According to PBE, tetragonal Li3AgCl3Br in I4mm (+2% uniaxial strain along [110]) has a volume of 20.4 Å³/atom.
According to PET-OMat-S (machine-learned potential), AuCu3-type ScIn3 in Pm-3m (-2.4% uniaxial strain along [111]) has a volume of 23.3 Å³/atom. Measurements on unstrained ScIn3 (Pm-3m) find a volume of 22.18 Å³/atom (diffraction).
At the PBE level, hexagonal Zr5Ge3 in P6_3/mcm (+2% uniaxial strain along [0001]) shows a volume of 20.5 Å³/atom.
At the GFN1-xTB (tight binding) level, Ga3AlN4 in P-43m (-0.8% biaxial strain in the (001) plane) shows a volume of 12.6 Å³/atom.
At the r²SCAN level, monoclinic Ga6N5P in Cm (+4.5% uniaxial strain along [010]) shows a volume of 13.0 Å³/atom.
At the PBE level, rhombohedral KLiTa2O6 in R3m shows a volume of 12.9 Å³/atom.
According to r²SCAN, hexagonal strontium tin oxide in P6_3mc has a volume of 16.5 Å³/atom. Experiment gives SrSnO3 (Pnma) a volume of 13.07 Å³/atom (diffraction).
According to r²SCAN, tetragonal RuCoNiSi6 in I4mm (at 1.5 GPa) has a volume of 13.3 Å³/atom.
According to PBEsol, Co2Ni3Cu2 in Cm (-0.8% uniaxial strain along [001]) has a volume of 10.6 Å³/atom.
At the PBEsol level, orthorhombic SnGeSi4 in Imm2 shows a volume of 22.6 Å³/atom.
According to SCAN, trigonal CSi3 in P-3m1 has a volume of 14.7 Å³/atom.
At the r²SCAN level, WC-type niobium mononitride in P-6m2 (at 9 GPa) shows a volume of 10.6 Å³/atom. When NbN (P-6m2) at ambient pressure is measured, the volume is 10.44 Å³/atom (diffraction).